Simulation summary

[PBEsol] In4PAs3 in R3m, -2.4% uniaxial strain along [11-20]: volume = 27 Å3/atom
[PBE] AgAs2CuS2 in No. 31, -3% biaxial strain in the (010) plane: volume = 21 Å3/atom
[PET-MAD-S 1.6 (machine-learned potential)] zinc-blende GeSi: volume = 21 Å3/atom
[PBE] silver gallium telluride in No. 122: volume = 32 Å3/atom [measured: volume 29.51 Å³/atom (diffraction)]
[MACE-MPA-0 (machine-learned potential)] TaNbP2 in Pc: volume = 15 Å3/atom
[r2SCAN] O7ScSi2Y in No. 5: volume = 12 Å3/atom
[Stillinger-Weber (force field)] zinc selenide, +2% biaxial strain in the (001) plane: volume = 23 Å3/atom [measured: unstrained ZnSe (F-43m): volume 22.55 Å³/atom (diffraction)]
[r2SCAN] Ir3Ge7 (iridium germanide) in No. 229, +1% uniaxial strain along [001]: volume = 17 Å3/atom